Calculated properties

Compound	Symmetry	System	Theory	Remark	Result	experiment
Ti3Pd5	P4/mmm	Li substituting for Ti (next to 9 Pd and 5 Ti), 1 in 12	PBEsol	-	substitution energy 0.66 eV	-
MgYIr₄	F4̄3m	neutral magnesium antisite on the iridium site (Mg_Ir), pure-element reservoirs, 24-atom supercell	HSE06	doubtful: it includes the strain energy of another functional's geometry	formation energy -0.19 eV	-
Ca₄GeTe₂S₃	C2	-	PBEsol	-	volume 25.7 Å³/atom	-
RbK₂P	Fm3̄m	substitutional sulfur on the phosphorus site (S_P), 1-in-8 replacement	HSE06	doubtful	substitution energy -0.65 eV	-
SnHfSe₃	P2₁/m	atomically thin sheet, layer count 2	r²SCAN	-	ionization energy 5.05 eV	-
inverse Heusler Fe2CoSi	F-43m	neutral Co vacancy, 32-atom cell	r²SCAN	-	density of states within about 0.4 eV of the Fermi level 0.577 states/eV per atom; spin polarisation near the Fermi level -15.25 %; net spin moment of the cell 40.61 μB; largest spin moment on one atom 2.825 μB	-
Zr₂Sn₂SSe₇	P3m1	-	r2SCAN+D3(BJ)	-	lattice constant a 3.786 Å; lattice constant c 24.61 Å	-
Hf2TaNbGe2	Immm	(100) surface, 5.7 Å film	HSE06	-	density of states within about 0.2 eV of the Fermi level 0.761 states/eV per atom	-
BaZnO₂	Cmcm	neutral barium vacancy (V_Ba), cell size N_atoms = 32	r²SCAN	-	mean outward shift of the defect site's first shell of neighbours 0.146 Å; largest shift of a host atom 0.279 Å	-
Ac₄Ag₄O₄SeS₃	I4mm	-	r²SCAN	-	formation energy -2.24 eV/atom	-
trigonal Li₂ZrF₆	-	-	PET-MAD-S 1.6 (machine-learned potential)	-	volume 11.0 Å³/atom	volume = 11.12 Å³/atom (diffraction)
Al₆BAs₇	R3m	substitutional gallium on the boron site (Ga_B), 1-in-4 replacement	DSH	-	computed widest gap near the Fermi level 1.305 eV; computed gap between filled and empty levels 1.305 eV	-
SrLaO₄(010)	Cm	10.1 Å thick film	HISS	-	work function 5.22 eV	-
C40 MoSi₂	-	substitutional cadmium on the silicon site (Cd_Si), 1-in-18 replacement	HSE06	doubtful: it includes the strain energy of another functional's geometry	substitution energy 2.71 eV	-
MgScCu₂Ga₂(112̄0)	P3̄m1	4.2 Å thick film	r²SCAN	-	mean distance to the nearest neighbour 2.578 Å; distance between the film's outermost nuclei 2.636 Å; shortest distance between two atoms 2.489 Å	-
ordered Cd₀.₆Zn₀.₄S(100)	Imm2	5.9 Å thick film	HSE06	-	computed band gap 2.94 eV	-